Computed values

Q: What does PBEsol give for Cu2Na2Rb2SbP (Pm)?
A: The atomic volume is 26.0 Å^3/atom.

Task: estimate the PBEsol+D3(BJ) result for CsRbHCl (R3m).
Answer: atomic volume 31.5 Å^3/atom

Task: estimate the SevenNet-l3i5 (machine-learned potential) result for HfNi2Ga intermetallic (Fm-3m).
Answer: atomic volume 14.0 Å^3/atom
As measured, it has a volume of 13.81 Å³/atom (diffraction).

Q: What does MACE-MPA-0 (machine-learned potential) give for Ti8Co6PdPt intermetallic (P2/m)?
A: The atomic volume is 14.0 Å^3/atom.

Task: estimate the EAM (force field) result for FeCo3Pt4Ni6 intermetallic (Pm).
Answer: atomic volume 12.0 Å^3/atom

Task: estimate the r²SCAN+D3(BJ) result for Sb4AsPTeS3 (Cm).
Answer: atomic volume 25.6 Å^3/atom

Task: estimate the r2SCAN result for Zr2Ni4InGa intermetallic (P-3m1).
Answer: atomic volume 15.2 Å^3/atom

Task: estimate the r2SCAN result for Nb8RuIr3Co12 intermetallic (R-3m).
Answer: atomic volume 13.3 Å^3/atom